First-principles data

Calculations on a Se atom occupying a P lattice site in B8 AlP (1 out of 18) with r²SCAN (remark: doubtful) yield an energy of substitution of -0.82 eV.
Calculations on the (10-10) surface of CaVGe3 in P63/mmc (10.6 Å film) with HSE yield a work function φ of 4.10 eV.
With r²SCAN, we obtain for an Ag atom occupying a Pt lattice site (next to 4 Co, 4 Ni and 4 Pt) in CoPt2Ni2 in I4mm, No. 107 (1 out of 10) an energy of substitution of 1.02 eV.
Calculations on KOsF6 in R-3, No. 148 with HSE yield a highest spin moment of any atom of 1.511 μ_B.
With GGA-PBEsol, we obtain for ZrCu3 in P63/mmc, No. 194 a heat of formation of -0.09 eV per atom.
Calculations on LaAuN (100) in P4/nmm, No. 129 (9.1 Å slab) with HSE yield a work function φ of 2.92 eV.
With BEEF-vdW, we obtain for a neutral O-site vacancy (1-fold site) in PbTiO3 in P21/m, No. 11 (relative to the pure elements, supercell of 30 atoms) (remark: doubtful: it includes the strain energy of another functional's geometry) a formation energy E_f of 4.79 eV.
With r²SCAN, we obtain for H substituting for N (site 2 of 3) in TiNb2N3 in P-6m2 (5.56% H) an electronic DOS in a window of about ±0.4 eV centered on the Fermi energy of 0.363 states/eV per atom.
Calculations on a neutral Pd-on-In antisite in Mg5Pd4In4 in P-1, No. 2 (relative to the pure elements, supercell of 26 atoms) with HSE (remark: doubtful: it includes the strain energy of another functional's geometry) yield a formation energy E_f of -0.41 eV.
With WC, we obtain for Mg2ScCu in I4/mmm, No. 139 an electronic DOS in a window of about ±0.2 eV centered on the Fermi energy of 0.736 states/eV per atom.
With LDA, we obtain for Zr4GaC2 in Cmcm, No. 63 an electronic DOS in a window of about ±0.4 eV centered on the Fermi energy of 0.530 states/eV per atom.
With HISS, we obtain for a neutral Y-site vacancy in Y4ZrN5 in I4/m, No. 87 (supercell of 30 atoms) an electronic DOS in a window of about ±0.4 eV centered on the Fermi energy of 0.000 states/eV per atom.
With GGA-PBEsol, we obtain for the (101) surface of AgCu4 in P4/mmm (10.6 Å film) an E_surf of 1.67 J m⁻².
With HSE12s, we obtain for the (001) surface of Mg2NF in I41/amd (5.0 Å film) an absorptance of the freestanding film at 589 nm of 0.000 % and an absorptance of the freestanding film at 193 nm of 3.805 %.
With r²SCAN, we obtain for a neutral Sn-site vacancy (next to 3 Au and 3 Cu) in CoAu2CuSn4 in P3m1, No. 156 (relative to the pure elements, supercell of 32 atoms) a formation energy E_f of 1.28 eV.
Calculations on CrPt3 in P63/mmc with GGA-PBEsol yield a V/N of 14.4 Å^3/atom. In experiments on CrPt3 (Pm-3m), the volume is 14.52 Å³/atom (diffraction).
With HISS, we obtain for Hf5VRu4 (110) in P4/mmm, No. 123 (9.1 Å slab) a net spin moment of 0.15 μB/atom.
With MACE-MPA-0 (machine-learned potential), we obtain for Co4Pt3Ni in Immm a G_VRH of 104.7 GPa, a polycrystalline Young's modulus (Hill) of 272.6 GPa, a Poisson's ratio (Hill) of 0.301, a v_L (polycrystal) of 5.105 km s⁻¹, a S-wave velocity of the polycrystalline material of 2.723 km s⁻¹ and a Debye temperature Θ_D from the average sound velocity of 385.9 K.
Calculations on GeO in Pca21, No. 29 with rVV10 yield a V/N of 16.9 Å^3/atom.
Calculations on a sheet of NiO2 in P63mc (3 layers) with rev-vdW-DF2 yield an ionization potential of 8.42 eV.
Calculations on HfIrAl2 (010) in Cmcm, No. 63 (14.3 Å slab) with HSE yield a work function φ of 3.57 eV.
Calculations on TaNb3W3 in Cmcm, No. 63 with PET-MAD-S 1.6 (machine-learned potential) yield a bulk modulus B of 158 GPa.
Calculations on Fe3Si (0001) in P63/mmc, No. 194 (4.1 Å slab) with r²SCAN (remark: doubtful) yield a work function φ of 4.73 eV.
Calculations on Hf6CN2 in P-31m with vdW-DF3-opt2 (remark: doubtful: it includes the strain energy of another functional's geometry) yield a heat of formation of -1.16 eV per atom.